Computed values

| Compound | Symmetry | Case | Theory | Remark | Result | measured |
|---|---|---|---|---|---|---|
| Nb4TiCN4 | R3m | at 2.5 GPa | r²SCAN | - | lattice constant a 3.089 Å; lattice constant c 38.24 Å; density 7.687 g/cm³; mean distance to the nearest neighbour 2.168 Å; shortest distance from Nb to its first shell of neighbours 2.162 Å; longest distance from Nb to its first shell of neighbours 2.255 Å | - |
| Cd6SSe2Te3 | Cm | -0.75% biaxial strain in the (001) plane | Stillinger-Weber (force field) | - | volume 29.9 Å³/atom | - |
| Mg4SeTe3 | P-4m2 | - | GGA-PBEsol | - | hole mass (harmonic mean over directions) 0.446 m_e | - |
| cubic copper gallium chromium sulfide (CuGaCr₄S₈) | F4̄3m | +1% uniaxial strain along [111] | MACE-MPA-0 (machine-learned potential) | - | energy relative to the unstrained cell 0.624 meV/atom; uniaxial stress, positive in tension 1.131 GPa | - |
| cubic intermetallic TiPd₅ | F4̄3m | - | EAM (force field) | - | lowest optical phonon at the zone centre (negative if imaginary) -48.13 cm⁻¹ | - |
| hexagonal diamond Si | P63/mmc | - | SCC-DFTB (tight binding) | - | shear modulus (Hill average) 61.86 GPa; Young's modulus (Hill average) 153.3 GPa; elastic constant C11 185.2 GPa; elastic constant C12 59.55 GPa; elastic constant C13 45.52 GPa | Si (Fd-3m): shear modulus = 67 GPa (polycrystal, 298 K), Young's modulus = 161 GPa (polycrystal) |
| rhombohedral H1 Na1 Nb2 O6 | R3 | - | GGA-PBE | - | formation energy -2.18 eV/atom | - |
| monoclinic Al3 B2 N6 Y1 | Cm | - | GGA-PBE | doubtful: it includes the strain energy of another functional's geometry | formation energy -0.81 eV/atom | - |
| tetragonal tin bismuth tantalum oxide (Sn₂BiTaO₆) | P4/mmm | - | GGA-PBE | - | density of states within about 0.2 eV of the Fermi level 0.243 states/eV per atom | - |
| orthorhombic zirconium tantalum niobium nitride (Zr₂TaNb₂N₅) | Imm2 | +1% uniaxial strain along [100] | r²SCAN | doubtful | energy relative to the unstrained cell 0.988 meV/atom | - |
| 2H-SiC | P63mc | started as wurtzite | GGA-PBE | - | energy relative to the P63mc (form 1) structure 3.53 meV/atom | - |
| tetragonal sodium copper oxide (NaCuO) | I4/mmm | -1.5% biaxial strain in the (100) plane | GGA-PBE | - | volume 15.4 Å³/atom | unstrained NaCuO (I4/mmm): volume = 15.27 Å³/atom (diffraction) |
| ZrPtS2Se2 | - | sheet, +3% uniaxial strain along a shortest lattice vector | PET-OMAD-S (machine-learned potential) | - | energy relative to the unstrained cell 6.719 meV/atom; uniaxial stress, positive in tension 2.014 N/m | - |
| In2NP | P3m1 | - | MACE-MPA-0 (machine-learned potential) | without LO-TO splitting | highest zone-center phonon 473 cm-1 | - |
| LuAlHfO5 | Amm2 | at 6 GPa | AM05 | - | theoretical band gap 3.62 eV | - |
| PbCdSSe | P3m1 | - | GGA-PBE | - | theoretical smallest direct gap 1.453 eV | - |